Computed values

A-type Y2O3 (P-3m1) / DFT (r2SCAN) / V/N: 14 Å³ per atom [expt.: Y2O3 (Ia-3): volume = 14.89 Å³/atom (diffraction)]
monoclinic Ge₄HfO₁₀ (C2/m) / DFT (PBEsol) / V/N: 11 Å³ per atom
tetragonal ORbSeTeZr₂ (P4/mmm) / r2SCAN+rVV10 / V/N: 25 Å³ per atom
hexagonal Ga₂Hf₆Ir (P-62m) / DFT (r2SCAN) / V/N: 20 Å³ per atom
orthorhombic Ge₂Rh (Cmce) / DFT (r2SCAN) / V/N: 16 Å³ per atom
tetragonal AlCu₈Lu₇Pt₁₆ (P4/mmm) / DFT (r2SCAN) / V/N: 16 Å³ per atom
orthorhombic CsCu₂Se₄V (Ama2) / DFT (r2SCAN) / V/N: 27 Å³ per atom
tetragonal Ca₄Ir₃O₄Sc₂ (I4/mmm) / DFT (r2SCAN) / V/N: 15 Å³ per atom
hexagonal Ge₆Mn₆Ti (P6/mmm) / DFT (r2SCAN) / V/N: 14 Å³ per atom
tetragonal Ac₂NiO₄ (I4/mmm) / r2SCAN+U / V/N: 15 Å³ per atom
monoclinic CoFe₆Pd₃ (C2/m) / DFT (r2SCAN) / V/N: 13 Å³ per atom
monoclinic B₉C₃N₈ (Pm) / DFT (r2SCAN) / V/N: 9 Å³ per atom
monoclinic Ca₂CuNi₄O₁₅Sr₄ (C2) / DFT (r2SCAN) / V/N: 12 Å³ per atom
Sr2FeWO6 (P21/c) / DFT (r2SCAN) / V/N: 12 Å³ per atom [expt.: volume = 12.57 Å³/atom (diffraction)]
monoclinic K₁₂OTe₁₁Zn₆ (Cm) / r2SCAN+rVV10 / V/N: 33 Å³ per atom
tetragonal Al₇Cu₁₅Ga₈PbTe₃₂Zn (P-4) / HSEsol / V/N: 27 Å³ per atom
rhombohedral N₁₀O₆Re₄Si₅Zn₃ (R3m), NSP calculation / DFT (r2SCAN) / V/N: 10 Å³ per atom
Tl3Zn2Ta3O14 (R-3m) / r2SCAN+rVV10 / V/N: 12 Å³ per atom
rhombohedral N₉Sb (R-3) / r2SCAN+rVV10 / V/N: 14 Å³ per atom
Pt4B (P4/nmm) / DFT (r2SCAN) / V/N: 14 Å³ per atom
monoclinic Cs₃InO₃ (C2/m) / DFT (r2SCAN) / V/N: 25 Å³ per atom
trigonal ordered Zr₁.₅Ti₁.₅W₂S₁₀ (P3) / r2SCAN+rVV10 / V/N: 21 Å³ per atom
trigonal ordered GeTe₀.₇₅Se₀.₂₅ (P3m1) / DFT (r2SCAN) / V/N: 29 Å³ per atom
hexagonal Ga₂N₄Nb₅ (P-6m2), NSP calculation / DFT (r2SCAN) / V/N: 13 Å³ per atom
tetragonal Al₇Mn₇Ni₂ (P4/mmm) / DFT (r2SCAN) / V/N: 13 Å³ per atom
tetragonal LaO₄V (I4₁/a) / hybrid DFT (HSE06) / V/N: 13 Å³ per atom [expt.: LaO4V (P21/c): volume = 13.91 Å³/atom (diffraction)]
rhombohedral Al₂CoGaO₆ (R3) / DFT (r2SCAN) / V/N: 9 Å³ per atom
Sr2ScRhO6 (P21/c) / DFT (r2SCAN) / V/N: 13 Å³ per atom
orthorhombic BiKMg₂Te (Pnma) / HSE06+D3 / V/N: 31 Å³ per atom
trigonal InSe (P-3m1) / vdW-DF3-opt2 / V/N: 29 Å³ per atom
NbPSe (Immm) / r2SCAN+rVV10 / V/N: 17 Å³ per atom [expt.: volume = 17.15 Å³/atom (diffraction)]
monoclinic BiNa₃O₅Sr (C2/m) / r2SCAN+rVV10 / V/N: 14 Å³ per atom